| formula | symmetry | case | functional | remark | result | experimental value |
|---|---|---|---|---|---|---|
| AuAlAsCl | R3m | - | PBEsol+D3(BJ) | - | effective mass of electrons 0.20 m₀ | - |
| Ti2CH | R-3m | keeping the Hf2CH lattice | DFT (r2SCAN) | - | average DOS within approximately ±0.2 eV of the Fermi level 0.583 states/eV per atom; mean Fermi velocity ⟨vF⟩ 3.201 10⁵ m/s | - |
| MnAg | Pm-3m | on the lattice of CdAg | RPBE | - | c12 26.84 GPa; c44 28.63 GPa; max. atomic spin moment ms 4.157 μB; Voigt-Reuss-Hill Poisson ratio ν_VRH 0.276 | - |
| rock-salt BaSe | Fm-3m | - | PET-OMat-S+D3(BJ) (machine-learned potential) | - | volume 36.1 A^3/atom | volume 35.94 Å³/atom (diffraction) |
| CaF2-type nickel disilicide | - | -3% uniaxial strain parallel to [110] | DFT (PBEsol) | - | volume 12.9 A^3/atom | unstrained NiSi2 (Fm-3m): volume 13.17 Å³/atom (diffraction) |
| Fe3Al | Fm-3m | - | DFT (PBE) | - | net magnetization 1.49 μB/atom | saturation moment per atom 1.3 μB |
| InAlB2N4 | P-6m2 | - | MACE-MPA-0 (machine-learned potential) | doubtful: it includes the strain energy of another functional's geometry | E_f 0.61 eV per atom | - |
| La4CuAlO8 | C2/m | - | SevenNet-0 (machine-learned potential) | - | volume 13.9 A^3/atom | - |
| SnGeS2 | P4mm | - | DFT (PBE) | doubtful: it includes the strain energy of another functional's geometry | E_f -0.20 eV per atom | - |
| WSSe | R3m | - | GFN1-xTB (tight binding) | - | volume 17.7 A^3/atom | - |
| GdFe2Ni6Si3 | C2/c | - | PBE+U | - | lattice parameter a 6.377 Å; lattice constant b 13.71 Å; lattice parameter c 7.498 Å; lattice angle β of the conventional cell 113.7 degrees | - |
| stannous oxide | - | free-standing 2D crystal, both in-plane lattice constants changed by +1% | DFT (LDA) | - | lowest zone-centre optic mode frequency (negative when imaginary) 110.7 1/cm | - |
| Zr2Ni8AgGa | R3m | -3% biaxial strain parallel to (0001) | TPSS | - | computed energy gap 0.00 eV | - |
| In4ScAlAs5N | P3m1 | - | DFT (r2SCAN) | - | E_f -0.43 eV per atom | - |
| NbMoCo2 | Cmmm | - | DFT (PBEsol) | - | average DOS within approximately ±0.2 eV of the Fermi level 0.925 states/eV per atom; mean Fermi velocity ⟨vF⟩ 4.119 10⁵ m/s | - |
| Mn2PtPd3Ni6 | Pmm2 | - | vdW-DF2 | - | net magnetization 1.04 μB/atom | - |
| PdTa2S5 | - | free-standing 2D crystal | DFT (PBEsol) | - | vacuum work function 5.56 eV | - |
| Sc2GaP3 | P-6m2 | - | PET-OMat-S (machine-learned potential) | - | volume 18.6 A^3/atom | - |
| FeCoB2 | P21/m | - | DFT (PBE) | - | average DOS within approximately ±0.2 eV of the Fermi level 0.646 states/eV per atom; spin polarization ratio near the Fermi energy -69.18 %; max. atomic spin moment ms 0.984 μB | - |
| SrZrN2 | R-3m | - | DFT (PBE) | - | lattice parameter a 3.387 Å; lattice parameter c 17.80 Å; mass density 5.826 g/cm3; mean nearest-neighbour distance 2.377 Å | a = 3.373, c = 17.676 Å (powder X-ray diffraction) |
| copper(II) oxide | P42/mmc | +0.5% biaxial strain parallel to (001) | DFT (LDA) | - | (001) out-of-plane strain -0.392 % | - |
| In3NSb2 | Immm | - | DFT (PBE) | - | volume 24.1 A^3/atom | - |
| Zr2Ni | I4/mcm | +2.4% equibiaxial strain in (001), other strain components zero | DFT (LDA) | - | average DOS within approximately ±0.2 eV of the Fermi level 1.067 states/eV per atom; total energy per atom referenced to zero strain 19.11 meV per atom; average in-plane stress (σxx + σyy)/2 (tensile > 0) 7.005 GPa | - |
| Cs2AuInCl6 | Pmn21 | at 8 GPa | DFT (PBE) | - | mass density 5.332 g/cm3; mean nearest-neighbour distance 2.602 Å; longest Cl–X distance (X = first-shell neighbor) 2.630 Å; volumetric strain -26.59 % | - |